DFT results

In the lab, MgScAlO4 (R-3m) shows a linear thermal expansion coefficient of 5.837 10⁻⁶/K (in the basal plane, 273 K, high-resolution XRD). a learned potential, quasi-harmonic to first order, on a structure that the potential relaxed and DFT didn't gives MgScAlO₄ (R3m, #160) a mean linear thermal expansion at 300 K by a learned potential of 5.5 10⁻⁶/K, a mean linear thermal expansion from 300 to 1000 K by a learned potential of 7.4 10⁻⁶/K, a mean Grüneisen parameter at 300 K by a learned potential of 1.10, a thermal pressure coefficient at 300 K by a learned potential of 2.95 MPa/K, a thermal expansion along a at 300 K by a learned potential of 6.2 10⁻⁶/K and a thermal expansion along b at 300 K by a learned potential of 6.2 10⁻⁶/K.
r²SCAN predicts that a (210)-oriented surface of ordered CoGa₀.₅Al₀.₅ (Fm3̄m, #225) has a surface energy of 2.3 J/m2.
r²SCAN+U+rVV10 predicts that hexagonal delafossite YCuO₂ has a formation energy of -2.7 eV/atom.
r²SCAN predicts that K₂NiH₅ (P4/mmm, #123) has a bulk modulus of 25 GPa.